Calculated properties

compound & space group & system & method & remark & result & experimental value \\
\hline
BaCeCo$_2$O$_6$ & P4/mmm & at p = 2 GPa & PBEsol & doubtful & magnetic moment 0.22 μB per atom & - \\
Ta2NbVO10 & Cm & - & PBEsol & - & cell volume per atom 13.2 Å^3/atom & - \\
BaSrTl4S4 & P2/m & - & rVV10 & - & effective mass of electrons 0.33 mₑ & - \\
MgZn$_3$Se$_2$Te$_2$ & Cmm2 & - & r2SCAN & - & strong-absorption edge at α = 10 × 10⁴ cm⁻¹ 3.037 eV; reflectance R at λ = 589 nm 23.46 %; refractive index n (λ = 589 nm) 2.864; refractive index n (λ = 193 nm) 1.998; k (193 nm) 2.077 & - \\
CrNi$_6$Bi & P4/mmm & - & MACE-MPA-0 (machine-learned potential) & - & cell volume per atom 12.6 Å^3/atom & - \\
LaInGeN$_2$O$_2$ & P3m1 & cell parameters taken from LaYGeN$_2$O$_2$ & HSE06 & - & calculated band gap 1.81 eV & - \\
Ge$_2$H$_8$N$_2$ & P2$_1$/c & at p = 2 GPa & GW (G0W0 from HSE06) & - & calculated band gap 5.18 eV & - \\
MnCr2SnO6 & R3 & - & PBEsol & - & enthalpy of formation -1.77 eV atom⁻¹ & - \\
C$_8$H$_7$BrO$_2$ & P-1 & - & r2SCAN+D3(BJ) & - & unit cell dimension a 7.075 angstrom; b-axis length 7.654 angstrom; unit-cell parameter c 7.766 angstrom; theoretical density 1.906 g cm⁻³; mean nearest-neighbour distance 1.186 angstrom; shortest C–X distance (X in the first shell) 1.081 angstrom & a = 7.11, b = 7.747, c = 7.835 Å (single crystal, 173 K, single-crystal X-ray diffraction, on the paper's own axes) \\
MgSnF$_6$ & R-3 & - & HSE06 & - & incompressibility 17 GPa & - \\
MgCdGe$_2$As$_4$ & P1 & - & HSE06 & - & calculated band gap 0.99 eV & - \\
BaCaSnO$_4$ & Cmc2$_1$ & - & G0W0+BSE & - & real part of the complex refractive index at 589 nm with excitonic effects 1.962 & - \\
Nb$_2$MoSi$_2$ & P4/mbm & - & PBEsol+SOC & - & calculated band gap 0.00 eV & - \\
Mg$_2$HgZnSe$_3$S & Cm & at p = 1.5 GPa & HSE06 & - & calculated E$_g$ (direct) 2.311 eV; hole conductivity effective mass (directional harmonic mean) 0.398 mₑ & - \\
VWO$_5$ & Cm & - & r2SCAN & - & enthalpy of formation -2.41 eV atom⁻¹ & - \\
Ti$_7$Mo$_6$ & R-3m & - & SevenNet-l3i5 (machine-learned potential) & without LO-TO splitting & top zone-centre optical mode 285 1/cm & - \\